Computed values

Compound  Symmetry  Case  Functional  Volume [Å³/atom]  measured
NiCu2  I4/mmm  -  r²SCAN  11  -
Cd2BiCl  R3m  -  PBE+D3(BJ)  35  -
ordered Si0.5Ge0.5  P3m1  -  r²SCAN+rVV10  21  -
galena (PbS)  Fm-3m  P = 3 GPa  rSCAN  25  PbS (Fm-3m) at ambient pressure: volume 25.86 Å³/atom (120 K, diffraction)